DFT results

crystal; space group; method; V/N [Å3/atom]; measured
ZrNb3V8B8C4; Cmmm; r²SCAN; 10.0; -
orthorhombic MgNb2O4 (magnesium niobium oxide); Pnnm, no. 58; GGA-PBEsol; 11.1; -
tetragonal PbHfO4 (lead hafnium oxide); I4_1/a, no. 88; r²SCAN; 12.0; -
orthorhombic O3Te; Cmcm, no. 63; r²SCAN+rVV10; 13.2; O3Te (R-3c): volume 11.35 Å³/atom (diffraction)